First-principles data

dibarium trisilicate (Ba2Si3O8) (space group #4) by r²SCAN -> theoretical minimum vertical gap between the valence and conduction bands 5.20 eV
B1 lead sulfide by r2SCAN+rVV10 -> theoretical minimum vertical gap between the valence and conduction bands 0.58 eV, bandgap calculated with spin–orbit coupling (SOC) 0.10 eV [experiment: smallest direct gap = 0.41 eV (rocksalt, 300 K, direct), band gap = 0.4 eV (bulk)]
Tl2PbNb2O7 (space group #12) by r2SCAN+rVV10 -> theoretical minimum vertical gap between the valence and conduction bands 2.69 eV, bandgap calculated with spin–orbit coupling (SOC) 1.83 eV
Mg2SeS (space group #166) by r²SCAN -> theoretical minimum vertical gap between the valence and conduction bands 3.43 eV
CaHgI4 (space group #10) by r2SCAN+rVV10 -> theoretical minimum vertical gap between the valence and conduction bands 1.83 eV, bandgap calculated with spin–orbit coupling (SOC) 1.35 eV
tin thiohypodiphosphate (Sn2P2S6) (space group #12) by r2SCAN+rVV10 -> theoretical minimum vertical gap between the valence and conduction bands 1.39 eV, bandgap calculated with spin–orbit coupling (SOC) 1.19 eV
gallium(II) sulfide (GaS) (space group #166) by r2SCAN+rVV10 -> theoretical minimum vertical gap between the valence and conduction bands 2.07 eV [experiment: GaS (3-layer polytype, R-3m): band gap = 2.55 eV (film, room-temperature photoluminescence)]
platinum(II) sulfide (PtS) (space group #84) by r²SCAN -> theoretical minimum vertical gap between the valence and conduction bands 0.54 eV, bandgap calculated with spin–orbit coupling (SOC) 0.39 eV [experiment: PtS (P42/mmc): optical gap = 0.8 eV (300 K, direct), optical gap = 1.4 eV (at an unstated temperature, by diffuse reflectance)]